Formula; Symmetry; Functional; Formation energy [eV per atom]; lab value
Sm2SiI2; R-3m; rev-vdW-DF2; -1.2; -
MgCsP; P4/nmm; r²SCAN+rVV10; -0.8; -
AlZnF5; C2/c; r²SCAN; -3.3; -
In2Ba3O5Cl2; I4/mmm; r²SCAN; -2.5; -
Cs2O (caesium oxide); P-3m1; HSE06+D3; -1.1; Cs2O (hexagonal, R-3m): formation enthalpy -346 kJ/mol (298 K)
cryolite-type trisodium hexahydroaluminate; -; r²SCAN; -0.3; formation enthalpy -0.247 eV per atom
ZrBr (zirconium monobromide); R-3m; rev-vdW-DF2; -1.0; -
BaCa3Sb2; P4/nmm; GGA-PBE; -0.9; -